DFT results

compound & space group & case & theory & workfunction [eV] & lab value \\
\hline
N2 W1 Y1(1 1 2) slab & Pnma & - & r2SCAN & 3.87 & - \\
Lu1 P3 Pt7 Sr2(1 1 6) slab & I$\bar{4}$m2 & - & r2SCAN & 4.00 & - \\
Ge10 Ir4 Y5(1 0 0) slab & P4/mbm & - & r2SCAN & 4.12 & - \\
CrB-type ZrAl & Cmcm & (112) surface & r²SCAN+rVV10 & 3.98 & - \\
C54 TiSi2 & Fddd & (111) surface & r2SCAN & 4.52 & TiSi2 (Fddd): work function 3.95 eV \\
A15 trivanadium silicide(1 1 1) slab & Pm$\bar{3}$n & - & PBEsol & 4.05 & V3Si (A15 (beta-tungsten structure), Pm-3n): work function 4.4 eV ((001) face, previous measurement quoted) \\
Ba1 S3 Ta1(21$\bar{3}$0) slab & P6$_{3}$/mmc & - & r2SCAN & 3.58 & - \\
Co1 Fe1(01$\bar{1}$5) slab & R$\bar{3}$m & - & r2SCAN & 4.43 & - \\
Al4 Mo3 Si2(1 0 $\bar{2}$) slab & C2 & - & r2SCAN & 4.56 & - \\
N2 Ta1 Ti1(1 1 0) slab & P4/mmm & - & r2SCAN & 2.85 & - \\
Ge4 La1 Y2(0 0 1) slab & Immm & - & r2SCAN & 2.27 & - \\
YbTl3 & Pm-3m & (211) surface & r2SCAN & 3.56 & - \\
La1 Ni1 Si2(1 1 1) slab & Cmcm & spin-unpolarized & PBEsol & 3.84 & - \\
In2 Ni1 Tb1(1 1 2) slab & Cmcm & spin-unpolarized & r²SCAN+rVV10 & 4.08 & - \\
Ta2Co6B & Fm-3m & (211) surface & r2SCAN & 4.60 & - \\
Bi2 Ni2 Pr1(1 1 2) slab & P4/nmm & spin-unpolarized & r²SCAN+rVV10 & 3.95 & - \\
Ge2 Rh2 Sr1(1 0 5) slab & I4/mmm & - & r2SCAN & 3.16 & - \\
hexagonal MnPtGa & P63/mmc & (10-13) surface & r2SCAN & 4.31 & - \\
C2 Hf1 Ta3(10$\bar{1}$2) slab & P$\bar{3}$m1 & - & r2SCAN & 4.18 & - \\
Zr5Au3 & P4/mmm & (001) surface & r2SCAN & 4.51 & - \\
Cr3 Mo1(2 2 1) slab & Cmcm & - & r2SCAN & 4.57 & - \\
As3 Pt4 Sr2(1 1 4) slab & I$\bar{4}$m2 & - & r2SCAN & 3.95 & - \\
CsCl-type HfOs(1 1 0) slab & - & - & r2SCAN & 4.55 & - \\
C4 Hf1 Sc5(4 0 1) slab & C2/m & - & r2SCAN & 3.27 & - \\
Cu1 Hf3 Si3(3 1 2) slab & C2/m & - & r2SCAN & 3.92 & - \\
Ge1 Pt1 Sr1(1 1 0) slab & P2$_{1}$3 & - & r²SCAN+rVV10 & 2.64 & - \\
Ca1 Cu1 Si2(1 3 1) slab & Cmcm & - & r2SCAN & 3.88 & - \\
Cr1 Nb1 Si1(10$\bar{1}$1) slab & P$\bar{6}$2m & - & r2SCAN & 3.79 & - \\
Zr4Cu2In5 & P2/m & (100) surface & r2SCAN & 4.51 & - \\
Ce2Co3Ga5 & Ibam & (011) surface & r2SCAN & 3.67 & - \\
Mo1 Te4 Ti4(1 2 0) slab & I4/m & - & PBEsol & 3.64 & - \\
P1 Pd5 Tl1(1 1 1) slab & P4/mmm & - & r2SCAN & 4.68 & - \\